[SevenNet-l3i5 (machine-learned potential)] FePd (iron palladium) in R3̄m: E_f = 0.0 eV per atom
[LDA (VWN)] δ-hafnium nitride: electronic density of states near the Fermi level (within about 0.4 eV) = 0.308 states/eV per atom
[PBEsol] Ir₂Se₃ (iridium(III) selenide) in Pbcn, (010) slab, t_film = 12.6 Å: electron work function = 5.1 eV
[PET-OMat-S (machine-learned potential)] AsGaInN in P3m1 (remark: without LO-TO splitting): top zone-centre optical mode = 507 cm^-1
[LDA] LaSbTe in P4/nmm, neutral La vacancy (V_La), 24-atom supercell, referenced to the pure elements (remark: doubtful: it includes the strain energy of another functional's geometry): defect formation enthalpy ΔHf = 6.3 eV
[GFN1-xTB (tight binding)] AlIn₃N₄ in Pm: GH = 31.98 GPa, isotropic Young's modulus in the Voigt–Reuss–Hill (VRH) scheme = 84.71 GPa, νH = 0.324, empirically predicted hardness HV = 4.829 GPa, longitudinal sound speed in the polycrystalline material = 4.716 km s⁻¹, transverse acoustic velocity vT in polycrystalline form = 2.405 km s⁻¹
[PET-OMat-S (machine-learned potential)] CoFe₂Ni in Pmm2, Ni-site Al (Al_Ni) (next to 3 Co, 8 Fe and 1 Ni), sublattice concentration 1/6: ΔE_sub = -0.8 eV
[PBEsol] CdCr₂Se₄ (cadmium chromium selenide) in I4₁/amd: length of lattice vector a = 7.559 Å, cell parameter along the c axis = 10.68 Å
[PBE] In2CS in R3m: length of lattice vector a = 3.840 Å, cell parameter along the c axis = 20.11 Å, mass per unit volume = 5.310 g/cm³, average nearest-neighbor distance ⟨dNN⟩ = 2.293 Å, minimum atomic pair distance r_min = 2.174 Å
[PBEsol] Hf₃N₅Zr₂ in Immm: electronic density of states near the Fermi level (within about 0.2 eV) = 0.295 states/eV per atom, GH = 166.1 GPa, isotropic Young's modulus in the Voigt–Reuss–Hill (VRH) scheme = 416.6 GPa, νH = 0.254, longitudinal sound speed in the polycrystalline material = 6.661 km s⁻¹, transverse acoustic velocity vT in polycrystalline form = 3.823 km s⁻¹
[r2SCAN] SiC (silicon carbide) in P3m1, neutral Si vacancy (V_Si) (site 1 of 3), supercell size: 24 atoms: calculated E_gap (HOMO-LUMO) = 0.378 eV
[LDA] Ge₂SbScTe₅ in P3m1, neutral Te vacancy (V_Te) (next to 3 Sb), 36-atom supercell, referenced to the pure elements (remark: doubtful): defect formation enthalpy ΔHf = 1.7 eV
[PBE] anatase titanium dioxide(110) in I4₁/amd, t_film = 12.0 Å: conduction band minimum below the vacuum level = 4.6 eV; vs lab value: TiO2 (anatase, I41/amd): electron affinity = 4.1 eV (conduction band minimum relative to vacuum)
[MACE-MPA-0+D3(BJ) (machine-learned potential)] VAsO₅ (vanadyl arsenate) in Pmn2₁: mean atomic volume = 13 A^3/atom; vs lab value: VAsO5 (P21/c): volume = 11.92 Å³/atom (298 K, diffraction)
[r2SCAN] AlInNb₆ in Pm3̄: electronic density of states near the Fermi level (within about 0.4 eV) = 1.170 states/eV per atom
[PBE] HfN₂Ti in P6̄m2: electronic density of states near the Fermi level (within about 0.4 eV) = 0.290 states/eV per atom
[PBEsol] HfTi2N3 in R32: mean atomic volume = 10 A^3/atom
[PBEsol] AuCuHf₂Si₄ in P4̄m2, Cu-site Mn (Mn_Cu), sublattice concentration 1/4 (remark: doubtful): electronic density of states near the Fermi level (within about 0.4 eV) = 0.435 states/eV per atom, net spin magnetisation per cell = 0.001 μB, largest atomic spin magnetic moment = 0.000 μB, spin polarisation of the electronic states near the Fermi level = -0.46 %
[PBEsol] MnP-type nickel monosilicide(001) in Pnma, t_film = 14.0 Å: electronic density of states near the Fermi level (within about 0.2 eV) = 0.406 states/eV per atom
[HSE06@PBE] Ga3AlN4 in P3m1: calculated energy gap = 3.4 eV; vs lab value: Al0.25Ga0.75N (alloy): optical gap = 4.2 eV (film, nanostructure, 10 K, approximate absorption edge, waveguide layer in GaN quantum dot heterostructure, photoluminescence excitation)
[SevenNet-l3i5 (machine-learned potential)] In₂N₅Sc₃ in I4/mmm: mean atomic volume = 12 A^3/atom
[PBE+D3(BJ)] AlAs₅Ga₄(100) in Imm2, t_film = 6.0 Å: ionization potential = 5.0 eV
[PW91] Pt₃S₅Se, sheet (remark: doubtful: it includes the strain energy of another functional's geometry): E_f = -0.4 eV per atom
[PBE] Al₂C₄Ta₃Zr₃ in P3̄m1, neutral Ta vacancy (V_Ta) (6-fold site), supercell size: 36 atoms: electronic density of states near the Fermi level (within about 0.4 eV) = 0.379 states/eV per atom